Calculated properties

With PBEsol+D3(BJ), we obtain for stannic oxide (SnO2) (No. 155) a calculated minimum direct band gap of 2.172 eV. When SnO2 (P42/mnm) is measured, the band gap is 3.6 eV (300 K, optical).